Relaxed structures from a DFT study of P on Nb's site in LiNbO3 (R3c)

They can include metastable forms and reference structures, such as a clean host or a free molecule. Learned potentials proposed many of the starting structures, and made any amorphous part.

A periodic cell (Li16Nb15O48P, charge +4), relaxed in r2SCAN with forces of up to 0.32 eV/Å left:
80
Lattice="-5.1376 -8.8986 0 -10.2753 0 0 -5.1376 -2.9662 -9.2559" pbc="T T T"
Li -7.859 -7.463 -9.231
Li -12.774 -7.362 -9.135
Li -10.159 -3.031 -9.147
Nb -17.8 -10.343 -8.611
Nb -15.577 -6.187 -8.611
Nb -12.844 -10.321 -8.547
Nb -10.265 -5.943 -8.533
O -14.155 -4.776 -8.534
O -17.26 -8.786 -7.663
O -11.94 -6.177 -7.65
O -9.348 -10.682 -7.64
O -14.466 -10.605 -7.629
O -12.168 -8.863 -7.594
O -14.46 -7.341 -7.626
O -9.26 -7.28 -7.629
O -6.832 -6.025 -7.562
O -9.65 -4.395 -7.606
O -11.888 -2.818 -7.59
O -6.652 -2.873 -7.422
Li -12.829 -4.486 -7.051
Li -10.266 -8.879 -6.947
Li -7.836 -4.494 -6.906
Li -15.381 -8.933 -6.829
O -4.234 -2.883 -6.63
Nb -12.861 -7.366 -6.198
Nb -7.691 -7.416 -6.202
Nb -10.297 -2.958 -6.183
P -5.79 -2.827 -6.129
O -11.111 -10.416 -5.387
O -8.732 -8.831 -5.377
O -13.546 -5.738 -5.39
O -16.074 -10.298 -5.329
O -13.852 -8.718 -5.308
O -16.329 -7.574 -5.299
O -11.181 -7.601 -5.331
O -8.337 -5.846 -5.306
O -11.359 -4.289 -5.308
O -5.998 -4.091 -5.319
O -8.612 -3.169 -5.298
Li -10.254 -5.917 -4.856
Li -12.964 -10.326 -4.601
Li -5.135 -5.847 -4.604
Li -17.872 -10.285 -4.509
Nb -10.177 -8.881 -3.962
Nb -15.399 -8.871 -3.871
Nb -7.759 -4.438 -3.851
Nb -12.787 -4.607 -3.813
O -11.923 -9.037 -3.099
O -12.255 -2.919 -3.134
O -4.179 -1.383 -3.067
O -6.819 -9.12 -3.025
O -9.517 -7.382 -2.998
O -14.743 -7.326 -2.996
O -6.715 -5.783 -3.025
O -4.23 -4.651 -3.024
O -9.415 -4.599 -2.957
O -9.26 -1.328 -2.988
O -11.853 -5.926 -2.919
O -7.071 -2.915 -2.926
Li -10.358 -2.869 -2.422
Li -12.919 -7.456 -2.342
Li -7.592 -7.475 -2.322
Li -5.119 -3.025 -2.305
Nb -7.525 -1.309 -1.709
Nb -10.169 -6.012 -1.628
Nb -5.164 -5.934 -1.563
Nb -2.589 -1.51 -1.585
O -13.416 -8.722 -0.809
O -8.33 -8.867 -0.653
O -6.12 -7.33 -0.667
O -10.99 -4.472 -0.722
O -5.838 -4.388 -0.704
O -3.58 -2.877 -0.714
O -11.193 -1.774 -0.748
O -5.981 -1.619 -0.696
O -11.126 -7.327 -0.637
O -13.794 -6.139 -0.596
O -8.547 -6.082 -0.646
O -8.637 -2.645 -0.469
Li -10.142 -0.102 -0.135

A periodic cell (Li38Nb37O114P, charge +4), relaxed in r2SCAN:
190
Lattice="7.7065 10.3818 4.6279 12.8441 -1.4831 -4.6279 -5.1376 11.8649 -4.6279" pbc="T T T"
O 8.629 11.572 -7.714
O 6.178 10.505 -7.505
Li 10.292 8.859 -7.099
Li 5.043 8.856 -6.941
Li 7.718 13.327 -6.932
O 8.585 10.476 -6.708
Nb 10.276 5.973 -6.252
Nb 10.239 14.82 -6.251
Nb 2.574 10.372 -6.246
P 7.03 10.539 -6.222
O 9.559 7.612 -5.461
O 6.863 11.832 -5.456
O 12.146 3.031 -5.355
O 9.277 4.61 -5.356
O 6.82 5.776 -5.351
O 4.496 7.511 -5.351
O 1.592 9.019 -5.355
O 11.739 9.073 -5.379
O 6.833 9.259 -5.434
O -0.852 10.24 -5.373
O 4.256 10.21 -5.363
O 1.897 11.933 -5.366
O 12.151 11.937 -5.354
O 9.24 13.421 -5.409
O 4.128 13.474 -5.362
O 6.815 14.61 -5.365
O 11.931 14.624 -5.368
O 11.842 17.901 -5.352
O 11.912 5.782 -5.328
O 9.589 16.348 -5.339
Li 7.692 7.538 -4.68
Li 12.719 16.252 -4.679
Li 10.276 3.042 -4.632
Li 2.576 7.391 -4.623
Li 12.901 7.412 -4.639
Li 0.078 11.835 -4.622
Li 7.688 16.314 -4.619
Li 5.074 11.909 -4.542
Li 10.328 12.002 -4.53
Nb -2.352 13.386 -4.064
Nb 10.207 0.13 -4.031
Nb 15.237 17.549 -4.025
Nb 12.829 4.448 -3.908
Nb 7.753 4.489 -3.931
Nb 10.336 8.749 -3.883
Nb 0.035 8.903 -3.921
Nb 5.082 8.933 -3.895
O -3.846 10.037 -3.943
Nb 2.545 13.318 -3.945
Nb 7.715 13.369 -3.925
Nb 12.84 13.391 -3.935
Nb 10.28 17.771 -3.908
O 10.886 10.426 -3.163
O 5.842 1.557 -3.096
O 3.569 3.093 -3.05
O 8.708 3.097 -3.053
O 6.04 4.303 -3.057
O 3.249 6.006 -3.055
O 6.17 7.587 -3.112
O -1.643 8.675 -3.05
O 8.602 8.734 -3.108
O 13.701 8.694 -3.064
O -1.602 11.989 -3.052
O 8.707 11.956 -3.12
O 6.034 13.146 -3.074
O 11.172 13.178 -3.065
O 16.303 13.167 -3.05
O -1.863 14.899 -3.058
O 3.272 14.891 -3.06
O 13.538 14.927 -3.058
O 1.005 16.443 -3.07
O 8.627 -0.191 -3.046
O 10.97 1.533 -3.039
O 13.831 3.079 -3.042
O 11.16 4.263 -3.03
O 8.424 5.996 -3.034
O 13.526 5.981 -3.027
O 11.247 7.444 -2.99
O 1.01 7.539 -3.046
O 3.458 8.753 -3.015
O 16.097 10.436 -3.047
O 0.67 10.451 -3.031
O 5.805 10.462 -3.034
O 3.542 12.005 -3.038
O 13.831 11.991 -3.047
O 0.875 13.176 -3.049
O 8.391 14.851 -3.024
O 6.132 16.428 -3.037
O 11.284 16.429 -3.028
O 16.36 16.397 -3.035
O 8.6 17.593 -3.038
O 3.464 17.651 -3.015
O 13.714 17.692 -2.974
O 10.94 19.335 -3.036
Li 7.706 10.38 -2.361
Li 12.786 10.367 -2.405
Li 7.721 1.495 -2.304
Li -0.007 5.928 -2.303
Li 15.428 5.914 -2.315
Li 5.146 6.005 -2.339
Li 2.552 10.398 -2.259
Li 5.183 14.792 -2.329
Li 10.278 14.822 -2.278
Li 15.423 14.823 -2.284
Li 0 14.866 -2.299
Li 7.724 19.259 -2.309
Li 10.269 5.883 -2.221
Nb 5.198 3.062 -1.678
Nb 15.371 11.915 -1.694
Nb 2.626 16.209 -1.686
Nb -0.016 2.961 -1.583
Nb 10.266 2.965 -1.597
Nb 2.555 7.4 -1.589
Nb 7.71 7.438 -1.622
Nb 12.897 7.394 -1.569
Nb 17.978 7.399 -1.6
Nb -0.013 11.89 -1.601
Nb 5.15 11.867 -1.59
Nb 10.26 11.85 -1.632
Nb 7.7 16.331 -1.594
Nb 12.838 16.304 -1.569
O 1.954 0.172 -0.863
O 4.23 1.6 -0.757
O 6.702 6.082 -0.762
O 12.171 8.946 -0.751
O 14.468 10.483 -0.755
O 11.965 11.658 -0.813
O 1.84 17.82 -0.776
O 6.823 2.805 -0.749
O 4.445 4.509 -0.739
O 9.604 4.508 -0.709
O 1.553 6.055 -0.719
O 11.864 6.06 -0.691
O 4.243 7.237 -0.74
O 9.379 7.238 -0.724
O 14.555 7.237 -0.705
O 17.337 8.939 -0.68
O 1.887 8.96 -0.731
O 7.031 8.971 -0.738
O 4.129 10.524 -0.719
O 9.282 10.5 -0.739
O 19.576 10.471 -0.691
O 1.636 11.682 -0.713
O 6.815 11.702 -0.716
O 17.089 11.709 -0.721
O 4.46 13.434 -0.743
O 9.607 13.388 -0.738
O 14.739 13.408 -0.744
O 1.577 14.95 -0.741
O 11.855 14.949 -0.714
O 6.71 14.959 -0.711
O 9.381 16.121 -0.731
O 4.239 16.174 -0.716
O 7.03 17.87 -0.729
O 1.66 20.541 -0.717
O 1.635 2.799 -0.643
O 4.219 19.602 -0.512
Li 10.28 8.902 -0.1
Li 2.551 4.479 0.018
Li 7.693 4.478 -0.04
Li 5.139 8.902 0
Li 15.47 8.86 0.012
Li 2.581 13.328 -0.031
Li 7.725 13.336 0.014
Li 12.824 13.344 -0.033
Li 5.194 17.797 0.068
Nb 12.973 10.407 0.604
Nb 5.129 5.936 0.704
Nb 10.273 5.932 0.724
Nb 2.562 10.368 0.722
Nb 7.704 10.38 0.711
Nb 5.161 14.829 0.704
Nb 10.259 14.839 0.718
O 11.202 10.264 1.494
O 3.456 5.741 1.588
O 5.805 7.48 1.576
O 3.547 9.019 1.604
O 8.714 9.033 1.607
O 13.841 9.033 1.58
O 6.034 10.188 1.592
O 8.369 11.939 1.585
O 6.111 13.475 1.618
O 8.6 14.641 1.609
O 5.795 16.385 1.609
O 10.936 7.469 1.653
Li 7.669 7.453 2.202
Li 5.134 11.835 2.24
Li 10.257 11.92 2.196
Nb 10.451 9.102 2.851
Li 7.824 10.32 4.528
